C14H28N2O4 (P-1): theory against experiment

Volume: expt.: 8.64 Å³/atom (296 K, diffraction) | calculated: r2SCAN+rVV10 7.94 Å³/atom